Within rev-vdW-DF2, Hf4Ti3C2N5 (R3m) is found to have an average DOS within approximately ±0.4 eV of the Fermi level of 0.306 states/eV per atom.

A (010)-oriented film of PdNi₂P (ca. 8 Å thick, in the ordered crystal's own setting, outermost Pd sites occupied by Li) was studied in HSE, where its electron work function equals 3.40 eV.

Experiment gives Ni2CuAl (alloy, Pm-3m) a formation enthalpy of -155.6 kJ/mol, or -0.4032 eV/atom (high-temperature direct reaction calorimetry). Ni₂CuAl (I4/mmm, No. 139) was studied in r2SCAN+rVV10, where its E_f equals -0.38 eV atom⁻¹.

Within PET-OMAD-S+D3(BJ) (machine-learned potential), In₂SeS (Imm2, No. 44) is found to have an E_f of -0.51 eV atom⁻¹.

VNbO₄ (Pmma, No. 51) was studied in r²SCAN, where its maximum local spin moment equals 1.398 μB.

Within GGA-PBEsol, Al_Zn (site 4 of 4) in Cd₃Zn₄O₇ (Cm, No. 8) (1 out of 8) (remark: doubtful: it relaxed to a cell whose proportions differ from the given one's by over 8%) is found to have a calculated energy gap between occupied and unoccupied states of 0.000 eV.

Within MS1, Ti substituting for Fe in Fr2NaFeCl6 (Fm-3m) (1 in 4) (remark: doubtful: the moment doesn't fit the electron count, so bands are partly filled on this k-mesh) is found to have a M_tot per cell of 14.31 μB and a maximum local spin moment of 3.959 μB.

The (100) surface of V₇Cr (I4/mmm, No. 139) (6.2 Å thick film) was studied in r²SCAN, where its mean nearest-neighbor separation equals 2.495 Å, its film thickness t from the outermost nuclear positions equals 4.135 Å and its minimum interatomic distance equals 2.449 Å.

Ca_Ba in SrSi2-type BaSi₂ (1 out of 16) was studied in GGA-PBEsol, where its substitution energy equals 0.26 eV.

Within HSEsol, the (110) surface of ThRhSb (F4̄3m, No. 216) (4.7 Å thick film) is found to have an electron affinity χ of 2.91 eV.

Pd₄Ni (R3̄m, No. 166) was studied in r²SCAN, where its a-axis lattice constant equals 2.738 Å and its c-axis length equals 32.99 Å.

Li₂InSbSe₄ (I4̄m2, No. 119) was studied in WC, where its calculated VBM–CBM gap equals 0.00 eV.

The (100) surface of HfTaC2 (P4/nmm) (6.4 Å film) was studied in HSE, where its calculated VBM–CBM gap equals 0.00 eV.

Fe_Se (site 2 of 2) in beta-SeO₂ (1 out of 8) was studied in HSE, where its calculated maximum gap around the Fermi energy equals 2.312 eV, its calculated energy gap between occupied and unoccupied states equals 2.312 eV, its M_tot per cell equals 4 μB and its maximum local spin moment equals 3.335 μB.

Within HSE, Ni_Rh in RhAsS (Pca2₁, No. 29) (1 out of 8) (remark: doubtful: it includes the strain energy of another functional's geometry) is found to have a substitution energy of 1.71 eV.

The (100) surface of Pb₄SnSe₅ (Immm, No. 71) (4.3 Å thick film) was studied in AM05, where its ionization potential equals 4.56 eV.